Volume, by material and method

C2H5NS (P21/c)
- calculated, r²SCAN+rVV10: 10.05 Å³/atom
- expt.: 10.51 Å³/atom (100 K, diffraction)

K3PtHS2O6Cl2 (Cmc21)
- calculated, r²SCAN: 18.45 Å³/atom
- expt.: 18.66 Å³/atom (diffraction)

LiTlHPO3 (C2)
- calculated, r²SCAN+rVV10: 13.49 Å³/atom
- calculated, HSE06+D3: 13.43 Å³/atom
- expt.: 13.84 Å³/atom (diffraction)

Rh2Ga9 (Pc)
- calculated, r²SCAN: 16.29 Å³/atom
- expt.: 16.40 Å³/atom (diffraction)

monoclinic LaTaO4
- calculated, r²SCAN+rVV10: 13.52 Å³/atom
- calculated, DFT-LDA: 13.09 Å³/atom
- calculated, MACE-MPA-0 (machine-learned potential): 13.96 Å³/atom
- calculated, SevenNet-0 (machine-learned potential): 13.98 Å³/atom
- calculated, r²SCAN: 13.66 Å³/atom
- calculated, HSE: 13.63 Å³/atom
- calculated, GGA-PBEsol: 13.43 Å³/atom
- calculated, GGA-PBE: 13.95 Å³/atom
- expt.: 13.59 Å³/atom (diffraction)

vacancy-ordered double perovskite Cs2PtI6
- calculated, rev-vdW-DF2: 40.37 Å³/atom
- calculated, HSE: 44.47 Å³/atom
- calculated, GGA-PBEsol: 39.92 Å³/atom
- calculated, r²SCAN+rVV10: 40.4 Å³/atom
- calculated, GGA-PBE: 45.29 Å³/atom
- calculated, r²SCAN: 43 Å³/atom
- calculated, SevenNet-l3i5+D3(BJ) (machine-learned potential): 40.69 Å³/atom
- calculated, optB88-vdW: 41.86 Å³/atom
- expt.: 40.73 Å³/atom (diffraction)
- expt.: 38.59 Å³/atom (diffraction)

Ba2Ta6O15(TeO3)2 (C2/m)
- calculated, r²SCAN: 14.69 Å³/atom
- expt.: 14.48 Å³/atom (diffraction)

KAuSe5 (Ibam)
- calculated, r²SCAN+rVV10: 28.3 Å³/atom
- expt.: 28.57 Å³/atom (diffraction)